Benchmark for Ca(HF)(AsF6)2 (P21/c)

Volume
- lab: 13.47 Å³/atom (diffraction)
- calculated, r²SCAN: 13.59 Å³/atom